Computed values

## CaLaNi [Cmcm]
r2SCAN results
resistivity at 300 K: 63 μΩ cm

## NiAs-type titanium monoantimonide
r2SCAN results
formation energy: -0.6 eV/atom
measured: formation enthalpy = -127 kJ/mol (give or take 0.025, at 298 K, by direct synthesis calorimetry)

## Ag2GaAlO4 [P-3m1]
ensemble Monte Carlo (on r2SCAN's valleys corrected by HSE06) results
remark: still rising where the simulation ends
maximum drift velocity of electrons: 2.34 10⁷ cm/s

## hafnium(IV) silicate (HfSiO4) [I4_1/amd], temperature: 300, grain: 20
PBEsol results
lattice thermal conductivity along c at 300 K by the Boltzmann equation in PBEsol: 20.94 W/(m K)
measured: thermal conductivity = 13.3 W/(m K) (polycrystal, 97.6% dense, 303 K, laser flash and hot disk)